Simulation summary

[PET-MAD-S 1.6 (machine-learned potential)] AuPbO2 (P63/mmc), -1.6% uniaxial strain along [0001]: volume = 18.1 Å^3/atom
[optB86b-vdW] Cd5Al3 (#38), -1% biaxial strain in the (001) plane: near-Fermi-level density of states (DOS, window half-width ≈ 0.2 eV) = 0.355 states/eV per atom
[LDA] ordered FeS0.5Se0.5 (#99) (remark: doubtful): enthalpy of formation = -0.48 eV atom⁻¹
[PET-OMat-S (machine-learned potential)] PtPd2NiSi4 (#6), +1.5% biaxial strain in the (001) plane: E_strained − E_unstrained = 3.860 meV per atom, mean in-plane stress (negative in compression) = 3.001 GPa
[PBE] W2IrPt (Pmm2) (remark: without LO-TO splitting): highest phonon wavenumber at q = 0 (without LO–TO splitting) = 184 cm^-1
[LDA] Ag2ClBr (P3m1) (remark: doubtful: it includes the strain energy of another functional's geometry): enthalpy of formation = -0.38 eV atom⁻¹
[PBEsol] MoAl (Cmmm), +4.5% uniaxial strain along [100], other dimensions held: near-Fermi-level density of states (DOS, window half-width ≈ 0.2 eV) = 0.652 states/eV per atom, axial stress under uniaxial loading (tensile positive) = 11.32 GPa
[HSE06@PBE] BaFCl (#129), on the lattice of SrFCl: calculated lowest direct bandgap = 6.483 eV
[PBEsol] MgAl2O4 spinel (Fd-3m): enthalpy of formation = -3.05 eV atom⁻¹; vs experimental value: formation enthalpy = -2300.3 kJ/mol, or -3.4059 eV/atom (spinel, 298 K)
[SCAN] half-Heusler MnPdSb (#216), spins ferromagnetic: near-Fermi-level density of states (DOS, window half-width ≈ 0.4 eV) = 0.321 states/eV per atom, spin polarization near the Fermi level = 27.45 %, largest atomic spin magnetic moment = 4.184 Bohr magnetons; vs experimental value: MnPdSb (F-43m): ordered moment = 3.95 μB (for Mn, XMCD sum rules)
[PBE] germanium selenide (GeSe), two-dimensional structure: conduction band minimum below the vacuum level = 3.40 eV
[HSE06@PBE] ordered Cd0.75Zn0.25Se (#26): calculated band gap = 1.56 eV
[SevenNet-l3i5 (machine-learned potential)] Ti3Ta3Al2C4 (P3m1) (remark: without LO-TO splitting): highest phonon wavenumber at q = 0 (without LO–TO splitting) = 645 cm^-1
[LDA] RePtSb (#216), on the lattice of MnPtSb: magnetic moment = 0.21 μB/atom
[LDA] perovskite potassium tantalate, started as R3c: enthalpy of formation = -3.18 eV atom⁻¹; vs experimental value: formation enthalpy = -1408 kJ/mol (perovskite, powder, calorimetry)
[HSE06] Cu2InGaO4 (#164): calculated lowest direct bandgap = 3.015 eV